DFT results

Compound & Symmetry & System & Theory & Remark & Result & expt. \\
\hline
barium zirconate & Cmmm & under +0.8% of biaxial strain in the (110) plane & TASK & - & theoretical largest spacing between adjacent energy levels near the Fermi level 4.268 eV; theoretical electronic gap between occupied and empty levels 4.268 eV & unstrained BaZrO3 (Pm-3m): band gap = 4.97 eV (powder, 295 K, diffuse reflectance) \\
Ga1 In1 O6 Sc2 & R3 & - & MACE-MPA-0 (machine-learned potential) & - & Voigt–Reuss–Hill shear modulus 72.60 GPa; Young's modulus (Voigt–Reuss–Hill average) 190.2 GPa; C11 281.7 GPa; C12 138.4 GPa; C13 104.0 GPa; C33 249.8 GPa & - \\
Ba1 Mg2 P2 & P-3m1 & (11-20) surface plane, 6.6 Å film & PBE0@PBE & - & theoretical bandgap energy 2.17 eV & - \\
silver(II,III) oxide & P2_1/c & (0 1 0) surface plane, 9.2 Å film & DFT-LDA & - & DOS within ~0.2 eV of EF 0.605 states/eV per atom & - \\
SnGeSb4Te8 & C2/m & sheet, 2 layers & rev-vdW-DF2 & - & valence band maximum below the vacuum level 4.81 eV & - \\
ordered Si0.5Ge0.5 & Imm2 & (0 1 0) surface plane, 7.9 Å film, hydrogen-capped & GGA-PBE & - & theoretical minimum direct band gap 1.209 eV & - \\
ordered GeS0.5Te0.5 & P2_1/m & - & rVV10 & - & mean Te–neighbor distance (3 nearest neighbors) 2.850 Å & - \\
monoclinic zirconia & P2_1/c & (0 0 1) surface plane, 5.3 Å film & GGA-PBE & - & E_vac − E_CBM 3.14 eV & ZrO2 (phase not stated): electron affinity = 2.07 eV \\
As2 Ga5 N2 Sb1 & P1 & - & MS2 & doubtful: it includes the strain energy of another functional's geometry & formation enthalpy -0.14 eV/atom & - \\
yttrium tantalate & I-4m2 & neutral missing O atom (V_O) (next to 1 Ta and 2 Y), 30-atom cell, from the pure elements & GGA-PBEsol & - & defect formation enthalpy ΔHf 6.47 eV & - \\
fluorite calcium fluoride & - & In substituting for Ca (In_Ca), 1 in 8 & revPBE & doubtful & net μ_spin per cell 1 μ_B; largest single-site spin moment (m_max) 0.299 μ_B & - \\
aluminum phosphide & - & thin (110)-oriented layer, about 8 Å thick & HSE06 hybrid DFT & - & E_vac − E_CBM 4.11 eV & - \\
ordered SnSe0.5Te0.5 & R-3m & (11-20) surface plane, 4.3 Å film & GGA-PBEsol & - & E_vac − E_CBM 3.76 eV & - \\
B4PN3 & Cm & - & MACE-MPA-0 (machine-learned potential) & - & Voigt–Reuss–Hill shear modulus 134.6 GPa; Young's modulus (Voigt–Reuss–Hill average) 340.7 GPa; maximum zone-centre vibrational frequency of the computational cell 847.2 cm-1; excess enthalpy over a mechanical mixture of P63mc BN and P63mc BP 509.2 meV/atom; Poisson's ratio from the Hill-averaged bulk and shear moduli 0.265; empirical-model Hv 20.33 GPa & - \\
Au2 Cu2 Pb2 Zr3 & Amm2 & - & GGA-PBE & doubtful: it includes the strain energy of another functional's geometry & formation enthalpy -0.16 eV/atom & - \\
LiNbO3-type lithium tantalate & - & (11-20) surface plane, 10.4 Å film & HSE06@PBE & - & valence band maximum below the vacuum level 7.86 eV & - \\
InGaAlP3 & Imm2 & - & GGA-PBE & - & compression modulus 72 GPa & - \\
Pb3 S2 Se1 & P-3m1 & (11-20) surface plane, 4.2 Å film & LAK & - & valence band maximum below the vacuum level 4.92 eV & - \\
tantalum hemicarbide & Fd-3m & (0 0 1) surface plane, 4.4 Å film & optB88-vdW & doubtful: it includes the strain energy of another functional's geometry & surface formation energy 2.58 J/m^2 & - \\
ordered In0.8Al0.2P & Cm & neutral missing In atom (V_In) (site 4 of 4), 30-atom cell & GGA-PBEsol & doubtful & net μ_spin per cell 0.247 μ_B; largest single-site spin moment (m_max) 0.062 μ_B & - \\
ordered SnS1.5Se0.5 & P-1 & neutral Se interstitial (Se_i), 24-atom cell, from the pure elements & PBE+D3(BJ) & - & defect formation enthalpy ΔHf 1.74 eV & - \\
titanium tribromide & R-3 & nanosheet, 2 layers & PBE+D3(BJ) & - & cleaving energy 0.27 J/m^2 & - \\
t-barium tetrafluorostannate & - & nanosheet, 1 layer & HSE06@PBE & - & theoretical minimum direct band gap 5.570 eV & - \\
face-centered cubic silver & - & (1 1 1) surface plane, 4.8 Å film & GGA-PBE & - & E_vac − EF 4.55 eV & work function = 4.6 eV (single crystal, (111) face, UPS secondary electron cutoff) \\